A15 V3Sn | OFR2 | a-axis length 4.919 angstrom; vs observed: a = 4.975 Å (diffraction)
zincochromite (ZnCr2O4) | HSE06+D3 | calculated E_g^dir 4.62 eV
NaI (space group Fm-3m) | OFR2 | incompressibility 18 GPa; vs observed: bulk modulus = 16.1 GPa (295 K, average of room-temperature measurements in Landolt-Börnstein)
2H-WSe2 (space group P63/mmc) | HSE06, corrected for spin-orbit coupling | calculated bandgap energy 1.65 eV; vs observed: band gap = 1.2 eV (2H, bulk, indirect)
spinel Na2WO4 | PBE+U | calculated E_g^dir 4.83 eV
RbY(TeO3)2 (space group Pnma) | r2SCANh | calculated bandgap energy 4.23 eV
wurtzite CdSe (space group P63mc) | r2SCAN+D3 | formation energy from the elements -0.74 eV atom⁻¹; vs observed: formation enthalpy = -144.4 kJ/mol, or -0.7483 eV/atom (298 K, third-law analysis of optical vapour pressures and published emf data)
goslarite (ZnSO4·7H2O) | HSEsol | formation energy from the elements -1.25 eV atom⁻¹; vs observed: formation enthalpy = -735.6 kcal/mol for ZnSO4(H2O)7 (goslarite, 298 K)
alpha-CoI2 (space group P-3m1) | HSE06 | a-axis length 4.063 angstrom | unit-cell edge length c 7.411 angstrom; vs observed: a = 3.96, c = 6.65 Å (CdI2 type)
SmBiW2O9 (space group Pnma) | MS2 | a-axis length 32.470 angstrom | unit-cell parameter b 5.661 angstrom | unit-cell edge length c 3.977 angstrom; vs observed: a = 32.38, b = 5.664, c = 3.996 Å (293 K, diffraction, on the paper's own axes)
AuTeI (space group P21/c), on the r2SCAN+rVV10 structure | evGW0 | calculated E_g^dir 1.67 eV; vs observed: optical gap = 0.9 eV (approximate value, spectral reflectance)
pseudo-hollandite TlCr5Se8 | BEEF-vdW | V/N 22.5 Å3/atom; vs observed: volume = 20.76 Å³/atom (diffraction)
YLF (LiYF4) | LDA | elastic modulus C33 184 GPa | elastic modulus C44 41.8 GPa | elastic modulus C66 22.3 GPa; vs observed: C33 = 156 GPa (ultrasonic), C44 = 40.6 GPa (ultrasonic), C66 = 17.7 GPa (tetragonal, single crystal, 298 K)
PbB4O7 (space group Pmn21) | AM05 | a-axis length 10.877 angstrom | unit-cell parameter b 4.464 angstrom | unit-cell edge length c 4.252 angstrom; vs observed: a = 10.86, b = 4.463, c = 4.251 Å (293 K, diffraction, on the paper's own axes)
In2Te3 (space group Imm2) | HSE06 | calculated bandgap energy 0.94 eV; vs observed: In2Te3 (sphalerite, high-temperature, F-43m): band gap = 1.0 eV (298 K, approximate)
CsCl-type CsI, on the r2SCAN+rVV10 structure | PBE0 | calculated E_g^dir 5.73 eV; vs observed: band gap = 6.2 eV
γ-Ni2SiO4 | r2SCAN | local spin moment on Ni 1.65 Bohr magnetons; vs observed: Ni2SiO4 (Pnma): ordered moment = 2.08 μB (for Ni, 2 K, neutron powder diffraction)
Cr2AlC MAX phase | r2SCAN0 | formation energy from the elements 0.13 eV atom⁻¹
delta-Y2S3 (space group P21/m) | revTPSS | formation energy from the elements -2.21 eV atom⁻¹; vs observed: formation enthalpy = -1180 kJ/mol (298 K)
CoTa2O6 (space group P42/mnm) | PBE+D3 (remark: D3 may have made this false) | a-axis length 4.781 angstrom | unit-cell edge length c 9.151 angstrom; vs observed: a = 4.74, c = 9.18 Å (tetragonal, FeTa2O6 type)
B1 KI | r2SCAN | energy of cohesion 2.76 eV atom⁻¹; vs observed: cohesive energy = 2.7 eV per atom
Hg2SO4 (space group P2/c) | RPBE | calculated E_g^dir 2.66 eV
LiF | B3LYP | elastic modulus C33 118 GPa | elastic modulus C44 66.2 GPa | elastic modulus C66 66.2 GPa; vs observed: C44 = 63.5 GPa (293 K)
Li2B4O7 (space group I41cd) | HSE06+D3 | incompressibility 44 GPa
cubic NbC | SCAN | G (polycrystalline average) 217 GPa | E (polycrystalline average) 529 GPa | isotropic Poisson's ratio 0.220 | elastic modulus C11 690 GPa | elastic modulus C12 127 GPa | elastic modulus C13 127 GPa; vs observed: shear modulus = 188 GPa (B1, 300 K), Young's modulus = 580 GPa, Poisson's ratio = 0.22 (cubic, 293 K), C11 = 620 GPa (rock salt, single crystal), C12 = 200 GPa (rock salt, single crystal)
alpha-LiIO3 | revPBE+D3 | static dielectric constant κ 8.7; vs observed: static permittivity = 6.6 (for longitudinal-wave transducer element)
Ir2S3 (space group Pbcn) | HSEsol | a-axis length 8.387 angstrom | unit-cell parameter b 5.962 angstrom | unit-cell edge length c 6.101 angstrom
α-YAl3 | r2SCAN+rVV10 | energy of cohesion 4.37 eV atom⁻¹
tetragonal Mn2B | r2SCAN | local spin moment on Mn 2.64 Bohr magnetons
GdRu2 (space group P63/mmc) | revPBE | formation energy from the elements -0.25 eV atom⁻¹; vs observed: formation enthalpy = -65.1 kJ/mol, or -0.2249 eV/atom (powder, direct synthesis calorimetry)
η-TiNi3 (space group P63/mmc) | rev-vdW-DF2 | G (polycrystalline average) 102 GPa | E (polycrystalline average) 261 GPa | isotropic Poisson's ratio 0.285 | elastic modulus C11 349 GPa | elastic modulus C12 138 GPa | elastic modulus C13 117 GPa
KYbSiS4 (space group P21), on the r2SCAN structure | HISS | calculated bandgap energy 2.65 eV; vs observed: KYbSiS4 (monoclinic): band gap = 2.34 eV (single crystal)